{"formula": "monoclinic LiLu2OsO6", "sg": "P2_1/c", "xc": "DFT-r2SCAN", "electron occupation of the 2p subshell per oxygen atom": 4.9, "normalized first moment of the occupied O 2p projected density of states about the VBM [eV]": -3.77}
{"formula": "orthorhombic PdCu2Ga3", "sg": "Pmc2_1", "xc": "DFT-r2SCAN", "elastic constant C11 [GPa]": 207, "elastic constant C12 [GPa]": 117, "elastic constant C13 [GPa]": 107, "elastic constant C22 [GPa]": 133, "elastic constant C23 [GPa]": 74.1, "elastic constant C33 [GPa]": 154}
{"formula": "monoclinic K2Pd(NO3)4", "sg": "P2_1/c", "xc": "DFT-r2SCAN", "cell volume per atom [A^3/atom]": 15.5, "experiment": "volume = 15.27 Å³/atom (diffraction)"}
{"formula": "Sr6PtN", "sg": "C2/m", "xc": "r2SCAN+rVV10", "DOS at E_F [per eV per atom]": 0.63}
{"formula": "orthorhombic TiRh8Sn2", "sg": "Immm", "xc": "DFT-r2SCAN", "average QTAIM atomic volume of Ti [Å³]": 8.8, "average QTAIM atomic volume of Rh [Å³]": 16.2, "average QTAIM atomic volume of Sn [Å³]": 17.0}
{"formula": "Pb2HgO2Br2", "sg": "C2/m", "xc": "r2SCAN+rVV10 shifted to the HSE06 gap", "n(589 nm) nearly ⊥ ab": 2.38, "index of refraction along b at a wavelength of 589 nm": 2.43, "refractive index at 589 nm in a direction 10° from the a axis": 2.50}
{"formula": "rhombohedral Hf3Co8Ni", "sg": "R3m", "xc": "DFT-r2SCAN", "magnetization [T]": 0.78, "Fermi-level spin polarization [%]": -45}
{"formula": "tetragonal MoCoRu2", "sg": "P4/mmm", "xc": "DFT-r2SCAN", "ρλ product along the least favorable axis [×10⁻¹⁶ Ω m²]": 9.00}
{"formula": "HfZrBiP", "sg": "P63mc", "xc": "DFT-r2SCAN", "CIE 1976 lightness": 74, "CIELAB red-green coordinate a*": 0.00, "b* (CIELAB color)": 2, "metric chroma C*_ab": 2}
{"formula": "orthorhombic Ca6AgAl2", "sg": "Immm", "xc": "DFT-r2SCAN", "formation energy from the elements [eV atom⁻¹]": -0.14}
{"formula": "triclinic CsHgPd2F8", "sg": "P-1", "xc": "DFT-r2SCAN", "energy above the ground-state hull [meV per atom]": 89, "energy of cohesion [eV atom⁻¹]": 3.09, "D_calc [g/cc]": 5.46, "DFT+SOC formation energy [eV atom⁻¹]": -1.726}
{"formula": "AgCuCdSiS4", "sg": "I-4", "xc": "r2SCAN shifted to the HSE06 gap", "refractive index perpendicular to the c axis at 589 nm": 2.66, "refractive index along the c axis at 589 nm": 2.62}
{"formula": "cubic Ba2OsH6", "sg": "Fm-3m", "xc": "GW (G0W0@r2SCAN)", "calculated smallest valence-to-conduction band separation at the same k-point [eV]": 3.77, "renormalisation factor Z at the valence-band maximum": 0.76, "CBM quasiparticle weight Z": 0.82, "calculated band gap including spin-orbit coupling [eV]": 3.26, "calculated minimum direct band gap with spin-orbit coupling [eV]": 3.57}
{"formula": "tetragonal ZrNi2ZnAl4", "sg": "I4/mmm", "xc": "DFT-r2SCAN", "nearest-neighbour bond length d(Ni–Al) [Å]": 2.39, "nearest-neighbour bond length d(Zr–Zn) [Å]": 2.82}
{"formula": "monoclinic SbAs", "sg": "C2/m", "xc": "r2SCAN+rVV10", "optical reflectivity R at 450 nm [%]": 52, "optical reflectivity R at 550 nm [%]": 52, "optical reflectivity R at 633 nm [%]": 51, "optical reflectivity R at 650 nm [%]": 50}
{"formula": "rhombohedral Ca2Rh3Ir", "sg": "R-3m", "xc": "DFT-r2SCAN", "formation energy from the elements [eV atom⁻¹]": -0.47}
{"formula": "Co8Ni3", "sg": "C2/m", "xc": "DFT-r2SCAN", "compression modulus [GPa]": 220}
{"formula": "tetragonal La8NiRh5", "sg": "I-4", "xc": "DFT-r2SCAN", "plasma frequency [eV]": 2.34, "rms electron group velocity at E_F [×10⁵ m/s]": 3.05, "ρ·λ [×10⁻¹⁶ Ω m²]": 29.3, "minimum unscreened plasma frequency [eV]": 2.22, "plasma frequency along the direction where it is highest [eV]": 2.40, "resistivity scaling figure of merit ρλ for the best axis [×10⁻¹⁶ Ω m²]": 28.1}
{"formula": "monoclinic RuRhPt2", "sg": "Cm", "xc": "DFT-r2SCAN", "mean imaginary part of the interband dielectric function from 800 to 2500 nm": 123}
{"formula": "trigonal CsCaNpBr6", "sg": "P-31c", "xc": "r2SCAN+U", "net spin moment [Bohr magnetons per atom]": 0.44}
{"formula": "tetragonal La2NiPt3Ge4", "sg": "P-4m2", "xc": "DFT-r2SCAN", "optical reflectivity R at 450 nm [%]": 44, "optical reflectivity R at 550 nm [%]": 43, "optical reflectivity R at 633 nm [%]": 50, "optical reflectivity R at 650 nm [%]": 52}
{"formula": "orthorhombic LaNpN2Te", "sg": "Cmcm", "xc": "r2SCAN shifted to the HSE06 gap", "calculated absorption edge offset above E_g [eV]": 0.18, "absorption threshold for vertical transitions at α = 10 μm⁻¹ [eV]": 1.25, "absorption coefficient at 589 nm from direct transitions [per μm]": 13, "ideal solar conversion efficiency of a 0.5 micron thick PV cell without phonon-assisted absorption [%]": 26.9}
{"formula": "La2CoHfO6", "sg": "P21/c", "xc": "r2SCAN+U", "dE_g/dP [meV/GPa]": -11.0, "calculated volumetric deformation potential of the energy gap [eV]": 1.74, "calculated V(∂E_g^dir/∂V) [eV]": 1.70, "volume dependence of the magnetic moment, ∂ln m/∂ln V": 0.01, "bulk modulus under hydrostatic loading [GPa]": 158}
{"formula": "tetragonal CaLa2Pd4Ge3", "sg": "P-4m2", "xc": "DFT-r2SCAN", "DOS at E_F [per eV per atom]": 0.57}